First-principles data

HgGeSe3, two-dimensional structure
functional: PBEsol+D3(BJ)
calculated band gap: 0.00 eV

Zr4MoC5 (R-3m), +2.4% uniaxial strain along [0001]
functional: r2SCAN
volume: 12.6 Å³ per atom

YScAlN3 (C2/m)
functional: LDA
calculated smallest direct gap: 1.063 eV

Cd4Fe2Se3Te3 (Pm)
functional: PBE
density: 5.384 g/cm³
mean distance to the nearest neighbour: 2.633 Å
lattice constant a: 7.643 Å
lattice constant b: 4.416 Å
lattice constant c: 10.79 Å
β of the conventional cell: 90.17 °

W2Mo2Ge3Si5 (Pm)
functional: LDA
remark: doubtful: it includes the strain energy of another functional's geometry
formation energy: -0.35 eV per atom

spinel tritin tetranitride (Fd-3m), at 6 GPa
functional: r2SCAN
remark: doubtful
hole mass (harmonic mean over directions): 0.833 m_e

PdAg2Sn (Fm-3m)
functional: PBEsol
volume: 17.3 Å³ per atom

marcasite ferrous disulfide, +1.5% biaxial strain in the (001) plane
functional: PBE
remark: without LO-TO splitting
highest zone-center phonon: 435 cm⁻¹
experiment: unstrained FeS2 (Pnnm): highest zone-centre phonon 455 cm⁻¹ (Raman scattering)

CaCuF3 (P2/m)
functional: PBE
remark: doubtful
hole mass (harmonic mean over directions): 3.229 m_e

WMoS2Se2, two-dimensional structure
functional: PBE
lattice constant a: 3.255 Å
lattice constant b: 11.26 Å
mean distance to the nearest neighbour: 2.454 Å
height between the outermost atoms: 3.455 Å

S (P3121), +2.4% biaxial strain in the (11-20) plane
functional: PBE+D4
energy relative to the unstrained cell: 6.044 meV/atom
mean in-plane stress, positive in tension: 1.741 GPa

NiFe9 (P-6m2)
functional: PBEsol
magnetic moment: 0.16 μB per atom
experiment: Fe0.9Ni0.1 (alloy, Im-3m): saturation moment per atom 2.26 μB

Pb2BiNbO6 (P4/mmm), on the lattice of Ba2BiNbO6
functional: PBE
density of states within about 0.2 eV of the Fermi level: 0.162 states/eV per atom

In2NP (P-4m2)
functional: PBEsol
elastic constant C44: 43.86 GPa
Poisson's ratio (Hill average): 0.327
Vickers hardness (empirical estimate): 5.381 GPa
longitudinal speed of sound in a polycrystal: 4.936 km/s
transverse speed of sound in a polycrystal: 2.502 km/s
elastic Debye temperature: 307.4 K

Ga6Te3Se2S, two-dimensional structure, +6% uniaxial strain along a shortest lattice vector
functional: r2SCAN
energy relative to the unstrained cell: 23.16 meV/atom
uniaxial stress, positive in tension: 3.553 N/m

rubidium fluoride (P6_3/mmc)
functional: LDA
lowest optical phonon at the zone centre (negative if imaginary): 58.60 cm⁻¹

BiPSTe2 (R3m)
functional: PBE+D3(BJ)
formation energy: -0.08 eV per atom

hafnium(IV) silicate (Cmmm), -0.75% uniaxial strain along [001]
functional: PBE
longest distance from Hf to its first shell of neighbours: 2.111 Å
mean transverse strain: 0.222 %

V4P (Pm-3m)
functional: PBE
remark: doubtful
formation energy: 0.37 eV per atom

CsCl-type thallium monobromide
functional: WC
calculated smallest direct gap: 1.852 eV
experiment: smallest direct gap 3.02 eV (CsCl structure, 4.2 K, X6+ to X6-)

Sr2TiSnO6 (I4/m)
functional: r2SCAN
calculated smallest direct gap: 3.605 eV

HfTa3C2N2 (P3m1)
functional: PBE
volume: 11.7 Å³ per atom

Sr2HfSnO6 (I4/m)
functional: PET-OMat-S (machine-learned potential)
volume: 13.8 Å³ per atom

CuSO3 (P2_1/m)
functional: MACE-MPA-0+D3(BJ) (machine-learned potential)
formation energy: -0.74 eV per atom